Au2HfZn in Fm-3m, No. 225
functional: PET-OMAD-S (machine-learned potential)
bulk elastic modulus: 148 GPa

Laves phase Bi2K
functional: PET-OMAD-S (machine-learned potential)
longitudinal sound velocity v_l (polycrystalline): 2.534 km s⁻¹
polycrystalline transverse sound velocity: 1.284 km s⁻¹
elastic Debye temperature θ_D: 131.0 K
measured: Debye temperature 123.4 K (single crystal, calorimetric, low-temperature specific heat)